tetragonal Hf3TiC2N2 (No. 123)
functional: WC
DOS near E_F (about ±0.4 eV): 0.283 states/eV per atom

tetragonal LaY2Pd9 (No. 123), Cu incorporated on the Pd sublattice (site 2 of 4), 1/18 substitution
functional: DFT-r2SCAN
ΔE_sub: 0.6 eV

rubidium oxide, (10-10)-cut slab, thickness ≈ 14 Å, Cs substituted for the outermost Rb
functional: DFT (LDA)
conduction band minimum below the vacuum level: 1.9 eV

cubic PtCuAl (No. 216)
functional: DFT-PBEsol
lowest zone-center optical phonon frequency (negative if imaginary): 185.8 1/cm

(010)-oriented orthorhombic barium manganese fluoride surface (No. 36), film 15.1 angstroms in thickness
functional: SevenNet-0 (machine-learned potential)
remark: not the ground state
γ_surf: 0.3 J/m2

MgZn3O4 (Pmc21), P substituting for O (site 3 of 4), 1 in 16
functional: mBEEF
max. atomic spin moment m_s: 0.278 μB

monoclinic LaYNi2Ge4 (No. 5)
functional: DFT-r2SCAN
unit cell dimension a: 4.221 angstrom
lattice parameter b: 16.76 angstrom
c-axis lattice parameter: 4.173 angstrom

orthorhombic Au4SnGeSb2 (No. 74)
functional: DFT-PBEsol
unit cell dimension a: 8.123 angstrom
lattice parameter b: 11.14 angstrom
c-axis lattice parameter: 7.655 angstrom
density: 11.73 g/cm^3
mean nearest-neighbor separation: 2.736 angstrom
average distance from Ge to its 6 nearest neighbors: 2.688 angstrom

orthorhombic copper metasilicate (No. 51), Se incorporated on the O sublattice (2-fold site), 1/18 substitution
functional: DD-RSH-CAM
remark: not the ground state; doubtful
computed largest eigenvalue gap in the neighborhood of the Fermi level: 5.683 eV
experimental value: undoped CuSiO3 (dehydrated dioptase, R-3): band gap 3.52 eV (powder, 300 K, UV-VIS reflectance)

(010)-oriented orthorhombic NiSbAs surface (No. 31), film 9.8 angstroms in thickness
functional: DFT-r2SCAN
mean nearest-neighbor separation: 2.375 angstrom
film thickness measured between the outermost atomic centers: 9.312 angstrom
smallest interatomic separation: 2.260 angstrom

orthorhombic CsLiCu2Br4 (No. 23)
functional: DFT-PBEsol
computed E_g: 2.3 eV

WAl3 (Pmm2), neutral Al vacancy (site 1 of 3), 32-atom cell, Al-rich
functional: r²SCAN+SOC
formation energy E_f: 1.2 eV

(110)-oriented tetragonal VHfTaC3 surface (No. 107), film 8.8 angstroms in thickness
functional: DFT-PBEsol
γ_surf: 1.5 J/m2

trigonal CuAuAg7 (No. 149)
functional: DFT-HSE06
DOS near E_F (about ±0.4 eV): 0.216 states/eV per atom
Γ-point frequency of the computational cell's topmost phonon branch: 150.5 1/cm
formation energy referenced to the P-31m phases of Au2Ag7 and Cu2Ag7: -8.246 meV atom⁻¹

trigonal YSc5Ga6O18 (No. 143)
functional: DFT-PBEsol
direction-averaged hole mass m_h (harmonic mean): 2.296 m0
formation energy referenced to the P63cm phases of YGaO3 and ScGaO3: 2.195 meV atom⁻¹

tetragonal Al2BAs3 (No. 119)
functional: DFT-HSE06
computed largest eigenvalue gap in the neighborhood of the Fermi level: 1.529 eV
computed HOMO-LUMO gap: 1.529 eV

TlCoBiCl6 (P312), (11-20) surface, 10.0 Å film
functional: DFT-HSE06
mean nearest-neighbor separation: 2.490 angstrom
film thickness measured between the outermost atomic centers: 10.07 angstrom
smallest interatomic separation: 2.228 angstrom

orthorhombic InAl3P3As (No. 25), neutral antisite P on the As sublattice, 64-atom cell, μ_i = μ_i(pure element)
functional: DFT-PBEsol
formation energy E_f: -0.3 eV

trigonal Rh3Ge2 (No. 164), neutral missing Rh atom (12-fold site), Ge-rich case, periodic cell with 30 atoms
functional: SG4
remark: doubtful: it includes the strain energy of another functional's geometry
formation energy E_f: 0.9 eV

monoclinic BaEu2Cu6Al3 (No. 12)
functional: DFT-PBEsol
heat of formation: -0.2 eV per atom

trigonal Mg3CdZn4S8 (No. 156), Li incorporated on the Mg sublattice (site 1 of 3), 1/9 substitution
functional: SOGGA
remark: doubtful: it includes the strain energy of another functional's geometry
ΔE_sub: 1.9 eV

hexagonal Mo2Ga2C (No. 194), Ni incorporated on the Ga sublattice, 1/16 substitution
functional: DFT-PBEsol
DOS near E_F (about ±0.4 eV): 0.494 states/eV per atom

rhombohedral Sc2Pd2Sn (No. 166), neutral missing Sn atom, 35-atom cell, μ_i = μ_i(pure element)
functional: r²SCAN+D3(BJ)-ATM
formation energy E_f: 3.5 eV

tetragonal BaBi2 (No. 141)
functional: DFT-HSE06
average volume per atom: 36 Å³ per atom

monoclinic V6C5 (No. 12), neutral N in an interstitial position, V-rich case, periodic cell with 33 atoms
functional: DFT-r2SCAN
formation energy E_f: -0.3 eV

tetragonal Ba5Au2O8 (No. 139)
functional: DFT-r2SCAN
average volume per atom: 18 Å³ per atom

Sn3S4Se2 (R3), sheet, 2 layers
functional: HSE06+D3
mean nearest-neighbor separation: 2.587 angstrom
vertical height h between the lowest and highest atoms: 9.259 angstrom
mean interlayer distance: 6.225 angstrom

(101)-oriented tetragonal Fe5Pt4Pd surface (No. 123), film 10.6 angstroms in thickness
functional: DFT-r2SCAN
magnetic moment: 1.8 μB per atom

YPd2Sb (P63/mmc), (11-20) surface, 11.3 Å film
functional: optB88-vdW
electron work function: 4.0 eV

wolframite-type MgMoO4 (P2/c), (001) surface, 9.8 Å film
functional: DFT-r2SCAN
VBM depth below vacuum: 8.3 eV

BaIrIn2 (Cmcm), (001) surface, 16.1 Å film
functional: r²SCAN+SOC
DOS near E_F (about ±0.2 eV): 0.499 states/eV per atom

monoclinic KVS2O8 (No. 12), neutral interstitial vanadium, 36-atom cell, μ_i = μ_i(pure element)
functional: mBEEF
remark: doubtful: it includes the strain energy of another functional's geometry
formation energy E_f: 0.1 eV